Compound, Symmetry, Theory, Computed Eg [eV], measured
orthorhombic CuGeO3, Pmma, PBEsol+SOC, 0.0, "band gap = 3.5 eV (orthorhombic chain germanate, optical absorption)"
V3Ir, Fm-3m, vdW-DF-cx, 0.0, "V3Ir (A15, Pm-3n): band gap = 0 eV (a metal, no gap)"